DFT results

compound & space group & method & result & measured \\
\hline
orthorhombic iron cobalt silicide (Fe7Co4Si5) & No. 38 & r2SCAN meta-GGA & maximum local magnetic moment 2.86 μ_B; Js 1.10 T; spin polarization ratio at the Fermi energy (absolute value) 76 %; min(E_non-FM) − EFM 110 meV per magnetic atom & - \\
rhombohedral manganese rhodium iridium antimonide (Mn3Rh3IrSb) & No. 160 & r2SCAN+rVV10 & mass per unit volume 11.23 g/cm3; cohesive energy 5.28 eV atom⁻¹; Fermi-level density of states 0.179 per eV per atom & - \\
orthorhombic zinc orthotitanate & No. 74 & GGA-PBE & formation energy -2.1 eV atom⁻¹ & Zn2TiO4 (Fd-3m): formation enthalpy -393.1 kcal/mol (298 K) \\
tetragonal LaSbTe & No. 129 & GGA-PBE & formation energy -1.3 eV atom⁻¹ & - \\
Rb2O2 & Immm & DD-r2SCANH with spin-orbit coupling & calculated VBM–CBM gap 5.5 eV & - \\
trigonal scandium beryllium germanide (Sc3Be4Ge4) & No. 164 & r2SCAN meta-GGA & formation energy -0.5 eV atom⁻¹ & - \\
monoclinic rubidium barium nickel oxide (RbBaNiO3) & No. 12 & r2SCAN+U & mean atomic volume 18 Å3/atom & - \\
Cs2NaGaP2 & Ibam & HSEsol & calculated Eg^dir 2.15 eV; mass per unit volume 4.09 g/cm3 & Cs2NaGaP2 (phase not stated): density 4.01 g/cm³ (orthorhombic, X-ray density) \\
tetragonal Sr2MnO3F & No. 129 & r2SCAN+U & mean atomic volume 14 Å3/atom & - \\
beta-chromium oxide hydroxide & No. 31 & r2SCAN meta-GGA & transport spin polarization for the optimal current direction 0.0 %; maximum altermagnetic spin splitting 0.00 eV; average altermagnetic (AM) splitting of opposite-spin bands 0.000 eV; E(lowest non-altermagnetic order) − E(lowest altermagnetic order) -22.8 meV per magnetic atom & - \\
tetragonal ordered PtTe0.25Se0.75 & No. 111 & r2SCAN meta-GGA & mean atomic volume 23 Å3/atom & - \\
tetragonal Cd2AsCl & No. 115 & HSE06 hybrid DFT & calculated Eg^dir 1.49 eV & - \\
cubic manganese molybdate & No. 216 & r2SCAN+U & mean atomic volume 28 Å3/atom & MnMoO4 (C2/m): volume 14.23 Å³/atom (diffraction) \\
rhombohedral nickel platinum oxide (NiPtO3) & No. 148 & r2SCAN meta-GGA & magnetization M 0.0 Bohr magnetons per atom & - \\
rhombohedral rubidium hexafluorobismuthate & No. 148 & GGA-PBE & magnetization M 0.0 Bohr magnetons per atom & - \\
TbCu3Fe4O12 & Im-3 & r2SCAN+U & mass per unit volume 6.36 g/cm3; energy above the lowest-energy combination of other phases 18 meV atom⁻¹ & - \\
rhombohedral manganese technetium oxide (MnTcO3) & No. 148 & HSE06 hybrid DFT & calculated Eg^dir 2.97 eV; mass per unit volume 5.91 g/cm3 & - \\
rhombohedral ordered Cs2K0.5Li0.5FeF6 & No. 166 & r2SCAN+U & calculated Eg^dir 4.02 eV & - \\
BaGd2O2F4 & P-3m1 & GGA-PBE & maximum local magnetic moment 6.78 μ_B; Js 0.00 T; min(E_non-FM) − EFM -5 meV per magnetic atom & - \\
rhombohedral cesium hexafluoroantimonate & No. 160 & GGA-PBE & mass per unit volume 2.02 g/cm3; energy above the lowest-energy combination of other phases 36 meV atom⁻¹; cohesive energy 3.83 eV atom⁻¹ & - \\
LiCrSe2 & P-3m1 & r2SCAN meta-GGA & mass per unit volume 4.88 g/cm3; energy above the lowest-energy combination of other phases -61 meV atom⁻¹; cohesive energy 3.65 eV atom⁻¹ & - \\
K2NaFeO2 & Ama2 & r2SCAN meta-GGA & magnetization M 0.0 Bohr magnetons per atom & - \\
NaNi2P2 & C2/m & the learned potential PET-OMATPES, at its own relaxed structure and not DFT's & MLIP-optimized volume 16.19 Å3/atom; ML-potential formation energy at its own relaxed geometry -0.502 eV atom⁻¹; energy relative to competing phases after MLIP-only relaxation 54 meV atom⁻¹ & - \\
orthorhombic CaAuGa intermetallic & No. 62 & r2SCAN meta-GGA & B0 72 GPa & - \\
orthorhombic potassium ozonide & No. 44 & HSE06 hybrid DFT & maximum local magnetic moment 0.30 μ_B; Js 0.00 T; min(E_non-FM) − EFM 0.0 meV per magnetic atom & - \\
trigonal lithium thallium fluoride (LiTlF4) & No. 143 & HSE06 hybrid DFT & calculated VBM–CBM gap 4.2 eV & - \\
tetragonal Li9SbAs2 & No. 139 & HSE06 hybrid DFT & formation energy -0.8 eV atom⁻¹ & - \\
scheelite-type hafnium orthosilicate & No. 88 & r2SCAN meta-GGA & static dielectric constant ε0 14 & HfSiO4 (I41/amd): static permittivity 9.71 (powder, LCR meter at 1 MHz) \\
monoclinic NaBeBO3 & No. 14 & r2SCAN+rVV10 & mass per unit volume 2.63 g/cm3; energy above the lowest-energy combination of other phases 111 meV atom⁻¹; cohesive energy 5.86 eV atom⁻¹ & - \\
triclinic OH2SeCl2 & No. 2 & r2SCAN+D4 & mean atomic volume 18 Å3/atom & - \\
Sr2Ac2Fe4O11 & P4/mmm & r2SCAN meta-GGA & mean atomic volume 13 Å3/atom & - \\
cubic Na2TaSbO6 & No. 225 & GGA-PBE & mass per unit volume 5.93 g/cm3; energy above the lowest-energy combination of other phases 60 meV atom⁻¹; cohesive energy 5.23 eV atom⁻¹ & - \\